ScInTe2H2 in Pmm2 by LDA -> mean atomic volume 18.5 Å³ per atom
In6PAs5 in P3m1, +1.2% biaxial strain in the (0001) plane by PBEsol -> computed band gap 0.00 eV
Sn3P4 in I-43d, external pressure of 20 GPa by PBEsol -> mean atomic volume 16.6 Å³ per atom
Li2Nb4O11 in C2/m by HSE06 -> computed band gap 4.15 eV
α-Bi2SeO5, ε_biax = -4.5% in the (100) plane by PET-OMat-S+D3(BJ) (machine-learned potential) -> strain energy per atom 25.05 meV atom⁻¹, average in-plane normal stress (+ tensile, − compressive) -5.649 GPa
BaIrO3 in Pm-3m by CHGNet 0.3.0 (machine-learned potential) -> K0 170 GPa
trigonal Se, ε_biax = +0.5% in the (0001) plane by r2SCAN+rVV10 -> mean atomic volume 27.0 Å³ per atom [experiment: unstrained Se (P3121): volume = 27.26 Å³/atom (diffraction)]
wurtzite BeS, external pressure of 5 GPa by GW (G0W0@LDA) -> computed Eg (direct) 6.764 eV
ordered Sr0.5Ca0.5TiO3 in I-42m, ε_biax = -1.5% in the (001) plane by PBEsol (remark: doubtful) -> CBM effective mass 0.84 mₑ
TaNbC in P3m1, ε_biax = -1.5% in the (11-20) plane by PBE (remark: doubtful) -> average vF 3.183 10⁵ m/s
Cr4GaSe8 in F-43m, fixed Mo4GaSe8 cell by PBEsol -> D(E) averaged from about 0.4 eV below to about 0.4 eV above EF 0.343 states/eV per atom, near-EF spin polarization 64.23 %, largest single-site spin moment (m_max) 2.547 μB
ordered Zr0.5Ti0.5NI in Pmm2 by optB88-vdW -> mean atomic volume 23.0 Å³ per atom
Li2MnSiO4 in Fmm2, ε_biax = +0.5% in the (100) plane by PBEsol -> mean atomic volume 10.4 Å³ per atom [experiment: unstrained Li2MnSiO4 (Pmn21): volume = 10.52 Å³/atom (295 K, diffraction)]
Ti2GeO6 in C222 by PBE (remark: without LO-TO splitting) -> highest optical phonon frequency at Γ 968 cm^-1
La4Ni3O8 in I4/mmm, +2% biaxial strain in the (001) plane by PBE -> largest single-site spin moment (m_max) 0.594 μB, strain energy per atom 10.89 meV atom⁻¹, average in-plane normal stress (+ tensile, − compressive) 6.176 GPa
ordered Ge0.7Si0.3 in R3m by PBEsol -> unit-cell edge length a 3.955 Å, c lattice constant 48.41 Å, calculated density 4.502 g/cc, average nearest-neighbor distance ⟨dNN⟩ 2.405 Å
Cs2SnPbCl6 in P4/mmm by LDA -> ΘD (elastic) 175.2 K
Ga3AlAs4 in P3m1, +1% biaxial strain in the (0001) plane by PBE0@PBE -> computed band gap 1.94 eV [experiment: Ga0.75Al0.25As (alloy, F-43m): band gap = 1.81 eV (film, 300 K, direct, reflectivity)]
La2ScTiO6 in Fm-3m, fixed La2ScAlO6 cell by r2SCAN -> computed band gap 0.00 eV
Al2S3 in R-3c, ε_biax = +2% in the (0001) plane by PBE -> mean atomic volume 18.0 Å³ per atom
ordered Si0.5Ge0.5 in Cm, external pressure of 1.5 GPa by GFN1-xTB (tight binding) -> frequency of the lowest Γ-point optical mode (negative values denote imaginary frequencies) 73.99 cm^-1
t-HfO2 by GW (G0W0@LDA) -> computed Eg (direct) 6.509 eV [experiment: HfO2 (monoclinic, P21/c): smallest direct gap = 5.61 eV (powder, 300 K, diffuse reflectance)]
CdO in P4/nmm by PBE+D3(BJ) -> calculated density 7.700 g/cc, unit-cell edge length a 4.186 Å, c lattice constant 3.160 Å [experiment: CdO (rock-salt, Fm-3m): density = 8.15 g/cm³]
Ni2MnSi in Fm-3m by revPBE -> magnetization M 1.00 Bohr magnetons per atom